DFT results

HfSnS<sub>4</sub> (space group P-3m1, #164) by PBE+D3(BJ) => density 5.344 g/cm³, mean distance to the nearest neighbour 2.558 Å, lattice constant a 3.631 Å, lattice constant c 11.58 Å, mean distance from the Hf site to its 6 nearest neighbours 2.543 Å
ordered In<sub>1.5</sub>Al<sub>0.5</sub>O<sub>3</sub> (space group R3, #146), -0.8% biaxial strain in the (0001) plane by SevenNet-l3i5 (machine-learned potential) => energy relative to the unstrained cell 1.702 meV/atom, mean in-plane stress, positive in tension -2.863 GPa
GeBi<sub>3</sub>SbTe<sub>7</sub> (space group P3m1, #156), +2.4% uniaxial strain along [11-20] by rev-vdW-DF2 => mean transverse strain -0.773 %
Pb<sub>2</sub>SnTiO<sub>6</sub> (space group I4mm, #107) by PBEsol => volume 12.9 Å³/atom
nickel, +1.5% biaxial strain in the (001) plane by PBEsol => net magnetic moment 0.66 μB/atom; vs experiment: unstrained Ni (fcc, Fm-3m): saturation moment per atom = 0.61 μB (0 K)
Si<sub>3</sub>GeSn<sub>2</sub> (space group Cm, #8), -0.75% uniaxial strain along [001] by PBEsol => lattice constant a 21.34 Å, lattice constant b 4.137 Å, lattice constant c 7.113 Å, density 4.420 g/cm³, mean distance to the nearest neighbour 2.453 Å, shortest distance from Sn to its first shell of neighbours 2.529 Å
MgMnO2 (space group Cm) by PBE (remark: not the ground state; doubtful: the gap is so narrow that the bands may be inverted) => mean electron effective mass 0.24 m_e
TiVGe<sub>2</sub> (space group Pmmm, #47) by PBEsol => density 6.888 g/cm³, mean distance to the nearest neighbour 2.560 Å, lattice constant a 3.496 Å, lattice constant b 3.742 Å, lattice constant c 4.498 Å, mean distance from the Ge site to its 12 nearest neighbours 2.778 Å
tantalum pentoxide (space group I4/mmm, #139) by PBEsol => computed smallest direct gap 1.609 eV; vs experiment: Ta2O5 (Amm2): band gap = 4.0 eV (powder, diffuse reflectance)
EuCo<sub>3</sub>Sn<sub>2</sub> (space group P6/mmm, #191) by PBE+U => net magnetic moment 0.95 μB/atom
Sb2SeTe2, sheet by r²SCAN (remark: doubtful) => ionization energy 5.62 eV
HfV<sub>3</sub>Nb<sub>2</sub>N<sub>6</sub> (space group P3m1, #156) by PBE (remark: doubtful: it includes the strain energy of another functional's geometry) => formation energy -1.12 eV/atom
ordered In<sub>0.5</sub>Al<sub>0.5</sub>P (space group R3m, #160), on the lattice of GaAlP2 by PBEsol => static dielectric constant 11.1
pyrochlore lutetium titanate by PBEsol => volume 11.3 Å³/atom
Na5InSe2S2 (space group P21), -0.5% uniaxial strain along [001] by PET-MAD-S 1.6 (machine-learned potential) => energy relative to the unstrained cell 0.044 meV/atom, uniaxial stress, positive in tension -0.109 GPa
selenium monobromide (space group Aea2, #41), +1.6% biaxial strain in the (010) plane by rev-vdW-DF2 => hole mass (harmonic mean over directions) 1.639 m_e, energy relative to the unstrained cell 1.253 meV/atom, mean in-plane stress, positive in tension 0.544 GPa